Benchmark for C6H7CdI2NO (P-1)

Volume. Measurements give 15.22 Å³/atom (293 K, diffraction). Calculations give 14.75 Å³/atom with r2SCAN+rVV10.